DFT results

dicobalt boride [#70], alternating spin-up and spin-down (100) planes by r2SCAN → near-Fermi-level density of states (DOS, window half-width ≈ 0.4 eV) 0.716 states/eV per atom, maximum spin magnetic moment on a single atom 1.638 Bohr magnetons, energy relative to the ferromagnetically initialized state 60.37 meV per Co atom; vs experiment: Co2B (tetragonal CuAl2-type, I4/mcm): ordered moment = 0.8 μB (for Co)
CrAsSe [#29], two-up, two-down spin sequence by M06-SX → total magnetic moment per atom 0.0 μ_B/atom
Tl4MnSnF12 [R-3m], at 8 GPa by LDA → total magnetic moment per atom 0.2 μ_B/atom
Ni2AgCu2Al5 [C2/m] by r2SCAN → a 12.10 Å, b 4.039 Å, cell parameter along the c axis 6.813 Å, volumetric mass density 5.799 g/cm^3, ⟨dNN⟩ 2.446 Å, cell angle beta (conventional cell) 123.1 °
Ruddlesden-Popper K3Zn2F7 by DD-RSH-CAM → photon energy at which the absorption coefficient reaches 10 μm⁻¹ 12.57 eV, reflectivity R(λ = 589 nm) 2.185 %, refractive index at a wavelength of 589 nm 1.347, extinction coefficient k at 589 nm 0.000, refractive index at a wavelength of 193 nm 1.377, extinction coefficient k at 193 nm 0.000
IrPtNi2Al4 [I4mm], +3% uniaxial strain along [110], other dimensions held by AM05 → near-Fermi-level density of states (DOS, window half-width ≈ 0.2 eV) 0.469 states/eV per atom
SrWAs3 [C2/m] by PET-OMAD-S (machine-learned potential) → K0 40 GPa
AgZn2GaO4 [#42] by r2SCAN → photon energy at which the absorption coefficient reaches 10 μm⁻¹ 2.958 eV, reflectivity R(λ = 589 nm) 12.87 %, refractive index at a wavelength of 589 nm 2.073, extinction coefficient k at 589 nm 0.271, refractive index at a wavelength of 193 nm 2.011, extinction coefficient k at 193 nm 0.584
Ca8CoNi3 [#6] by r2SCAN → ΔHf 0.0 eV atom⁻¹
LaCoZn6 [P4/mmm] by HSE03 (remark: not the ground state) → calculated energy gap 0.0 eV
TaCoIrNi [Pmmm] by vdW-DF-C09 → total magnetic moment per atom 0.2 μ_B/atom
WCrNi6 [#25], +1% [010] uniaxial strain by PBEsol → total magnetic moment per atom 0.0 μ_B/atom
Ga6AsP5 [C222], -1.6% uniaxial strain along [010] by GLLB-SC → calculated minimum vertical band gap 2.245 eV
TaVTi2Se8 [P-1] by r²SCAN+rVV10 → near-Fermi-level density of states (DOS, window half-width ≈ 0.4 eV) 0.398 states/eV per atom, spin polarisation near the Fermi level 51.87 %, maximum spin magnetic moment on a single atom 1.723 Bohr magnetons
Ga3Al2N4P [#160], +1.2% [0001] uniaxial strain by PBEsol → cell volume per atom 13 A^3/atom
C4H4GaI3N2 [P-1], -1.6% biaxial strain in the (001) plane by r²SCAN+D3(BJ) (remark: doubtful) → hole effective mass mh* harmonically averaged over directions 2.319 m_0
CH4N2Se [#113], +3% (001) biaxial strain, out-of-plane dimension fixed by HSE06+D3 → calculated minimum vertical band gap 4.775 eV
C6HF2N3O6 [#5] by HSE06+D3 → calculated energy gap 4.3 eV
Ca2TaN3 [#12] by SevenNet-0 (machine-learned potential) → min. optical phonon freq. at Γ (imag. as negative) -33.53 cm^-1
KMnCl3 [Pm-3m], -3% biaxial strain in the (111) plane by HSE06 → maximum spin magnetic moment on a single atom 4.547 Bohr magnetons, total energy per atom referenced to zero strain 8.930 meV/atom, average in-plane normal stress (+ tensile, − compressive) -1.930 GPa; vs experiment: unstrained KMnCl3 (orthorhombic, Pnma): ordered moment = 3.78 μB (for Mn, 1.4 K)
ScZr4TiSi4 [P4/m] by vdW-DF3-opt2 → cell volume per atom 18 A^3/atom
KAg2PSe4 [#23] by r2SCAN → ΔHf -0.5 eV atom⁻¹
WTa6 [#139] by EAM (force field) → cell volume per atom 18 A^3/atom
alpha-Sr2VO4 [I4/mmm], -1.5% biaxial strain in the (100) plane by r2SCAN → cell volume per atom 13 A^3/atom; vs experiment: unstrained Sr2VO4 (I4/mmm): volume = 13.22 Å³/atom (diffraction)
Pt3Ni4Ge4 [P3m1] by PET-OMat-S (machine-learned potential) → ΔHf -0.3 eV atom⁻¹
CsRhS2 [R3m] by HSE06 → min. optical phonon freq. at Γ (imag. as negative) 68.63 cm^-1
Pb7Se3Te4 [#166], R-3m atomic arrangement with 43% mixed pairs by MACE-MPA-0 (machine-learned potential) → min. optical phonon freq. at Γ (imag. as negative) 20.89 cm^-1
C6H6INO [#4], at 1.5 gigapascals by HSE06+D3 (remark: doubtful: the cell may not be fully relaxed) → calculated energy gap 4.2 eV
CsHI2 [I4/mcm], -1% uniaxial strain along [100] by LDA → calculated energy gap 3.5 eV
MnPtSe4 [#12] by PBEsol+SOC → maximum spin magnetic moment on a single atom 3.074 Bohr magnetons, magnitude of the largest atomic orbital magnetic moment 0.027 Bohr magnetons
Li2MnZrSe4 [P2/m], no spin by SOGGA → near-Fermi-level density of states (DOS, window half-width ≈ 0.4 eV) 0.785 states/eV per atom
Pb2CoPO6 [#225] by MACE-MPA-0 (machine-learned potential) → K0 142 GPa